Calculated properties

We ran GGA-PBE on cubic W3Ni in Pm-3m, #221 and found that its atomic volume is 14.9 Å³/atom.

When LiBC in P63/mmc is calculated with PW91, the atomic volume is 7.7 Å³/atom.

We ran GGA-PBE on tetragonal AlAg in P4/nmm, #129 and found that its atomic volume is 17.0 Å³/atom. Experimentally, AlAg (R-3m) has a volume of 17.18 Å³/atom (diffraction).

We ran GGA-PBEsol on α-tin in Fd-3m, #227 (at 4 GPa) and found that its atomic volume is 32.3 Å³/atom. Measurements on Sn (Fd-3m) at ambient pressure find a volume of 34.19 Å³/atom (diffraction).

We ran r²SCAN on BN in F-43m and found that its atomic volume is 5.9 Å³/atom. Experimentally, it has a volume of 5.91 Å³/atom (diffraction).

When rock-salt scandium antimonide in Fm-3m, #225 is calculated with LDA, the atomic volume is 23.6 Å³/atom. In the lab, ScSb (Fm-3m) shows a volume of 25.05 Å³/atom (diffraction).

When tetragonal ScAl2N3 in I-4m2, #119 is calculated with LDA, the atomic volume is 11.3 Å³/atom.

When rock-salt CaO in Fm-3m is calculated with rigid-ion Morse (force field), the atomic volume is 13.6 Å³/atom. Measurements on it find a volume of 13.94 Å³/atom (298 K, diffraction).